Computed values

Sn₂Si₂S₄TeSe₃, isolated sheet
functional: PET-MAD-S 1.6 (machine-learned potential)
mixing energy relative to isostructural SnSiS₂Se₂ and SnSiS₂Te₂ sheets: 3.265 meV per atom

Ga₆Se₃Te₂S, isolated sheet
functional: SCAN
remark: doubtful
E_vac − E_CBM: 3.70 eV

PbI₂ in P6₃mc, No. 186, isolated sheet, 3L
functional: PBEsol+D3(BJ)
E_vac − E_CBM: 3.97 eV

Fe₆CoPt in P4/mmm, No. 123, neutral missing Co atom (v_Co), 32 atoms per supercell
functional: PBEsol
average outward movement of the atoms coordinating the defect site: -0.065 angstrom
largest displacement magnitude among host-lattice atoms: 0.065 angstrom

Ti4Al2CN in P-3m1
functional: PBE
electronic DOS in a window of about ±0.4 eV centered on the Fermi energy: 0.438 states/eV per atom

MnCu in R-3m, No. 166, (10-10)-oriented surface, film thickness 3.5 Å
functional: PBEsol
remark: doubtful
electronic DOS in a window of about ±0.2 eV centered on the Fermi energy: 1.770 states/eV per atom

3C-AlN, (110)-oriented surface, film thickness 9.3 Å
functional: PBE+D3(BJ)
E_vac − E_CBM: 2.95 eV
lab value: AlN (wurtzite, P63mc): electron affinity 1.9 eV (298 K)

BaZrO₃ in P4/mmm, No. 123, Cl at the O position (Cl_O) (site 1 of 2), +1.5% equibiaxial strain parallel to (001), Cl doping level 8.33%
functional: PBE
lattice parameter along the a axis: 4.300 angstrom
c: 4.255 angstrom
average bond length at the dopant site (2 nearest neighbors): 2.357 angstrom
relative variation of the volume per atom: 1.241 %

GaAl₂Sb₃ in Imm2, No. 44, (100)-oriented surface, film thickness 8.7 Å
functional: PET-OMAD-S (machine-learned potential)
surface formation energy: 0.57 J m⁻²

RbNaF2 in R-3m, neutral Na interstitial, 28-atom cell, from the pure elements
functional: PBE
defect formation enthalpy ΔH_f: 2.09 eV

Ti₂SiGe in P-6m2, No. 187, (11-20)-oriented surface, film thickness 7.0 Å
functional: LDA
remark: doubtful: it includes the strain energy of another functional's geometry
surface formation energy: 1.76 J m⁻²

B2 YCu
functional: PET-MAD-S 1.6 (machine-learned potential)
K_0: 70 GPa
lab value: bulk modulus 70.1 GPa (single crystal, from measured single-crystal elastic constants)

AlAs, thin (110)-oriented layer, t ≈ 12 Å, outermost As atoms replaced with Sb
functional: PBE
ionisation energy: 4.74 eV

Ba₂PCl in R-3m, No. 166, (11-20)-oriented surface, film thickness 4.6 Å
functional: MACE-MPA-0 (machine-learned potential)
surface formation energy: 0.47 J m⁻²

InAl2P3 in P3m1, under -2.4% of biaxial strain in the (0001) plane ({111} on the underlying cubic axes)
functional: PBEsol
theoretical largest eigenvalue gap in the neighborhood of the Fermi level: 0.877 eV
theoretical HOMO-LUMO energy gap ΔE_HL: 0.877 eV

Pt₂Ni₂SiGe₃ in Pm, No. 6, Zn at the Pt position (Zn_Pt) (next to 5 Ge, 4 Ni and 1 Si), 1 out of 8
functional: r2SCAN+rVV10
remark: doubtful: it includes the strain energy of another functional's geometry
substitutional energy: 1.96 eV